DFT results

Within DFT-HSE06, SrCa(CO₃)₂ in Pmc2₁ is found to have a calculated min. direct gap of 6.85 eV.
Within DFT-HSE06, Sr₂CaTi₃O₉ in P4/mmm is found to have a calculated min. direct gap of 3.78 eV.
MgO2 in Pa-3 was studied in DFT-HSE06, where its calculated min. direct gap equals 6.48 eV. Experimentally, MgO2 (Pa-3) has an optical gap of 4.41 eV (nanostructure, UV-Vis absorption).
Within DFT-HSE06, LiCdBO₃ in P1̄ is found to have a calculated min. direct gap of 4.26 eV.